Computed values

Q: What does PBEsol give for magnesium oxide (+3% biaxial strain in the (111) plane, other dimensions held)?
A: The average high-frequency dielectric constant is 3.250, the orientationally averaged refractive index in the long-wavelength limit is 1.803 and the birefringence (ne − no) is -0.012.
Experimentally, unstrained MgO (Fm-3m) has an electronic permittivity of 3 (square of refractive index) and a refractive index of 1.74 (at 589 nm).

Task: estimate the TPSS result for orthorhombic SnGeS₂ (space group Pmn2₁) (at 2 GPa).
Answer: calculated smallest valence-to-conduction band gap at the same k-point 1.158 eV

Task: estimate the vdW-DF-C09 result for trigonal Zr₄Al₂CN (space group P3̄m1).
Answer: D(E) averaged from about 0.2 eV below to about 0.2 eV above EF 0.398 states/eV per atom

Task: estimate the r2SCAN+rVV10 result for hexagonal MgSnSeTe (space group P6̄m2).
Answer: D(E) averaged from about 0.2 eV below to about 0.2 eV above EF 0.520 states/eV per atom

Task: estimate the PBEsol result for hcp hafnium (space group P6₃/mmc) (remark: without LO-TO splitting).
Answer: top zone-centre optical mode 106 cm⁻¹

Task: estimate the PBEsol result for triclinic TiGeSi₂N₄O₂ (space group P1) (-1% uniaxial strain along [010]) (remark: doubtful).
Answer: electron effective mass 1.37 m0

Task: estimate the PET-OMat-S (machine-learned potential) result for trigonal InBN₂ (space group P3m1).
Answer: average volume per atom 10.8 Å³/atom

Task: estimate the PBE result for a 2D sheet of Pt₄Tl₂Bi₃I₃ (remark: doubtful).
Answer: ionization energy 4.77 eV

Task: estimate the PBE result for cubic LiBaTiH₆ (space group F4̄3m).
Answer: D(E) averaged from about 0.2 eV below to about 0.2 eV above EF 0.704 states/eV per atom, DOS spin polarization near EF 100 % and highest spin magnetic moment among all atomic sites 0.546 Bohr magnetons

Task: estimate the PBEsol result for rhombohedral InAlO₃ (space group R3c) (+2% uniaxial strain along [1-100]).
Answer: average volume per atom 10.3 Å³/atom

Q: What does PBE give for Ta3NbCo8 (space group R3m) (spins ferromagnetic)?
A: The magnetic moment is 0.09 μ_B/atom.

Q: What does PBE+D3(BJ)-ATM give for hexagonal InGaAl₂N₄ (space group P6̄m2) (at 4 GPa)?
A: The calculated smallest valence-to-conduction band gap at the same k-point is 1.870 eV.

Q: What does r2SCAN give for hexagonal CdIn (space group P6̄m2) (remark: doubtful)?
A: The mean magnitude of the group velocity on the Fermi surface is 13.39 10⁵ m/s.

Task: estimate the PBE+U result for rhombohedral Cr₃AsO₇ (space group R3m).
Answer: formation enthalpy -1.95 eV atom⁻¹

Task: estimate the PET-OMAD-S (machine-learned potential) result for orthorhombic CsGeI₂Br (space group Pmmm) (+2% biaxial strain in the (001) plane, other dimensions held).
Answer: energy difference ΔE with respect to the unstrained lattice 4.315 meV/atom and mean biaxial stress (tension positive) 0.880 GPa

Q: What does r2SCAN give for clinoenstatite (magnesium metasilicate) (space group P2₁/c) (+0.8% biaxial strain in the (010) plane) (remark: doubtful)?
A: The directionally averaged hole effective mass (harmonic mean) is 6.225 m0.

Task: estimate the PBE+U result for cubic CaVO₃ (space group Pm3̄m) (at 12 GPa) (remark: doubtful).
Answer: highest spin magnetic moment among all atomic sites 1.078 Bohr magnetons

Task: estimate the PBE result for Hf2TaC3 (space group Immm).
Answer: D(E) averaged from about 0.2 eV below to about 0.2 eV above EF 0.224 states/eV per atom

Task: estimate the MACE-MPA-0 (machine-learned potential) result for cubic Sr₂ZrSnO₆ (space group Fm3̄m).
Answer: average volume per atom 14.3 Å³/atom

Task: estimate the r2SCAN result for WMo (space group Cmmm) (-2% biaxial strain in the (100) plane) (remark: doubtful: it includes the strain energy of another functional's geometry).
Answer: energy difference ΔE with respect to the unstrained lattice 38.25 meV/atom

Task: estimate the PBE result for cubic MnCrGa₂ (space group Fm3̄m).
Answer: D(E) averaged from about 0.2 eV below to about 0.2 eV above EF 0.630 states/eV per atom, mean magnitude of the group velocity on the Fermi surface 3.284 10⁵ m/s, DOS spin polarization near EF -57.42 % and highest spin magnetic moment among all atomic sites 2.159 Bohr magnetons

Task: estimate the PET-OMat-S (machine-learned potential) result for GdVO4 (space group I41/amd) (+2% biaxial strain in the (110) plane).
Answer: energy difference ΔE with respect to the unstrained lattice 5.640 meV/atom and mean biaxial stress (tension positive) 3.110 GPa

Q: What does r2SCAN+D3(BJ) give for beta-tin nitride?
A: The calculated smallest valence-to-conduction band gap at the same k-point is 0.541 eV.
When Sn3N4 (Fd-3m) is measured, the band gap is 1.6 eV (powder, soft X-ray absorption and emission spectroscopy).

Task: estimate the LDA result for SiS2-type beryllium chloride.
Answer: directionally averaged hole effective mass (harmonic mean) 3.080 m0